Calculated properties

compound, symmetry, case, theory, remark, result, lab value
Pd2TiIn, Fm-3m, -, DFT (PBE), -, ΔE_f -0.57 eV per atom, -
cubic perovskite potassium manganese fluoride, -, -, B3LYP, -, spin moment of manganese 4.24 Bohr magnetons, "ordered moment 5.1 μB (perovskite, for Mn, neutron diffraction)"
chalcopyrite silver aluminum sulfide, -, -, B3LYP, -, computed band gap 3.36 eV, "band gap 3.13 eV (single crystal, room-temperature gap)"
cubic GaMo4S8, -, -, DFT-LDA, -, ΔE_f -0.91 eV per atom, -
Ti3SiC2 (titanium silicon carbide), P63/mmc, -, vdW-DF2, -, ΔE_f -0.70 eV per atom, -
AgAuTe4, P2/c, -, DFT-LDA, -, polycrystalline shear modulus G 26.3 GPa; E (polycrystalline average) 65.2 GPa; ν (polycrystalline) 0.237; elastic stiffness coefficient c11 76.3 GPa; elastic stiffness coefficient c12 31.8 GPa; elastic stiffness coefficient c13 27.4 GPa, -
Tl2CeP2S7, P21/c, -, HSEsol, -, computed minimum direct energy gap 3.13 eV, -
cubic magnesium silicide, -, -, DFT-LDA, -, static dielectric constant κ 22.8, static permittivity 18.8
LaOBr (lanthanum oxybromide), P4/nmm, at the r2SCAN geometry, HSE06 hybrid DFT, -, computed band gap 5.30 eV, "band gap 5.35 eV (powder, diffuse reflectance)"
rock salt rubidium chloride, -, -, vdW-DF2, -, ΔE_f -2.24 eV per atom, formation enthalpy -435.4 kJ/mol (298 K)
A15 V3Ge, Pm-3n, -, DFT-LDA, -, a-axis lattice constant 4.659 Å, a = 4.775 Å (diffraction)
CaI2, P-3m1, -, r2SCANh, -, volume 42.8 A^3/atom, -
tetragonal SrC2, I4/mmm, -, optB86b-vdW, -, a-axis lattice constant 4.069 Å; c-axis lattice parameter 6.782 Å, "a = 4.12, c = 6.69 Å (C11)"
Cu2MnAl Heusler alloy, Fm-3m, -, vdW-DF-cx, -, magnetic moment per atom 0.86 μB per atom, "saturation moment per atom 1.03 μB (L21, spontaneous magnetisation at 4.2 or 5 K)"
Heusler Co2TiSi, -, -, DFT-LDA, -, volume 11.1 A^3/atom, -
BaSi2O5 (barium disilicate), Pnma, -, PBE0, -, volume 15.2 A^3/atom, volume 15.05 Å³/atom (diffraction)
chalcopyrite manganese germanium diphosphide, -, at the r2SCAN geometry, G0W0@r2SCAN+U with spin-orbit coupling, -, computed band gap 1.93 eV, -
Sc5Si3, P63/mcm, -, DFT (PBEsol), -, ΔE_f -0.82 eV per atom, formation enthalpy -719.1 kJ/mol (solute-solvent drop calorimetry at 1473 K)
Na5Al3F14, P4/mnc, -, rVV10, -, ΔE_f -3.38 eV per atom, "formation enthalpy -7580 kJ/mol (298 K, thermochemical tables)"
hcp magnesium, P63/mmc, -, AM05, -, elastic stiffness coefficient c33 69.7 GPa; elastic stiffness coefficient c44 18.9 GPa; elastic stiffness coefficient c66 17.4 GPa, "C33 61.35 GPa (hcp, single crystal, 298 K, adiabatic), C44 16.4 GPa (single crystal, 298 K), C66 16.8 GPa (hcp, single crystal, from (c11-c12)/2)"
perovskite holmium cobaltite, -, -, AM05, 4f levels left out, computed band gap 0.28 eV, -
eskolaite (chromia), -, structure from r2SCAN with a Hubbard U correction, PBEsol with its own U and V, -, spin moment of chromium 2.46 Bohr magnetons, "ordered moment 2.76 μB (corundum, for Cr)"
Sb2O5 (antimony pentoxide), C2/c, -, r2SCAN+D3, -, volume 11.4 A^3/atom, volume 11.37 Å³/atom (diffraction)
Fe2P-type Pt2Ge, P-62m, -, optB86b-vdW, -, ΔE_f -0.35 eV per atom, -